Computed values

perovskite LaErO$_{3}$ was studied in HSE06 hybrid DFT (remark: 4f levels left out), where its calculated band gap equals 6.40 eV. Sn$_{3}$O$_{4}$ in P2$_{1}$/c, monoclinic (start: r²SCAN) was studied in GW (G0W0@r²SCAN), where its calculated band gap equals 3.41 eV. In the lab, Sn3O4 (P21/c) shows a band gap of 2.61 eV (nanostructure, diffuse reflectance).